DFT results

DFT-PBEsol predicts that Al2La3Ge4 (C2/m) has an atomic volume of 22.5 Å^3/atom. SevenNet-0 (machine-learned potential) predicts that Pd3Pt (P-6m2) has an atomic volume of 15.5 Å^3/atom. MACE-MPA-0+D3(BJ) (machine-learned potential) predicts that InCdCsP2 (C2/m) has an atomic volume of 30.1 Å^3/atom. DFT-PBEsol gives MoNiB (P4/nbm) an atomic volume of 10.3 Å^3/atom. DFT-PBEsol predicts that Mn3Si (Fm-3m) (remark: doubtful) has an atomic volume of 10.8 Å^3/atom. As measured, it has a volume of 11.71 Å³/atom (diffraction). DFT-PBEsol predicts that Ca2Zn4AlSn3 (C222) (remark: doubtful: it relaxed to a cell whose proportions differ from the given one's by over 8%) has an atomic volume of 21.6 Å^3/atom. hybrid DFT (HSE06) predicts that AlGa2BAs4 (R3m) has an atomic volume of 20.6 Å^3/atom. DFT (r2SCAN) gives CrW2NbN2 (P4mm) an atomic volume of 12.0 Å^3/atom. DFT-PBEsol gives Ag5Sc (Amm2) an atomic volume of 17.2 Å^3/atom. r²SCAN+D3(BJ)-ATM predicts that TaHfGe (I4/mmm) has an atomic volume of 18.1 Å^3/atom. DFT-PBEsol predicts that La2Sr2O5 (Cmce) has an atomic volume of 15.5 Å^3/atom. DFT (r2SCAN) predicts that TiHf2Zr3GeSi2 (Amm2) has an atomic volume of 18.9 Å^3/atom. DFT (r2SCAN) predicts that YLaNa2Te4 (P2/m) has an atomic volume of 33.3 Å^3/atom. r²SCAN+D3(BJ)-ATM gives ordered LaAs0.5Sb0.5 (P4/mmm) an atomic volume of 32.2 Å^3/atom. DFT-PBEsol predicts that NiCr5S8 (P-1) (remark: not the ground state) has an atomic volume of 14.8 Å^3/atom. DFT (r2SCAN) gives ordered In0.5Al0.5S (Ima2) an atomic volume of 24.0 Å^3/atom. PET-MAD-S 1.6 (machine-learned potential) predicts that Pt2ScLa (P4/mmm) has an atomic volume of 20.7 Å^3/atom. DFT (r2SCAN) gives BiAuSrSe3 (P21/m) an atomic volume of 26.6 Å^3/atom. rigid-ion Morse (force field) predicts that titanium dioxide(B) (C2/m) (remark: doubtful: it relaxed to a cell whose proportions differ from the given one's by over 8%) has an atomic volume of 12.2 Å^3/atom. As measured, TiO2 (P42/mnm) has a volume of 10.40 Å³/atom (diffraction). DFT-PBEsol predicts that Mo2VNb (Fm-3m) has an atomic volume of 15.2 Å^3/atom. DFT (r2SCAN) predicts that InAg3 (Pmmn) has an atomic volume of 18.4 Å^3/atom. Experimentally, InAg3 (Pm-3m) has a volume of 17.79 Å³/atom (diffraction). DFT-PBEsol predicts that Ba2CoNiGa4 (P-1) has an atomic volume of 21.0 Å^3/atom. DFT-PBEsol predicts that ordered PbSnSe0.5TeS0.5 (Pm) has an atomic volume of 29.3 Å^3/atom. hybrid DFT (HSE06) gives CuCoPtTi (P21/m) an atomic volume of 13.1 Å^3/atom.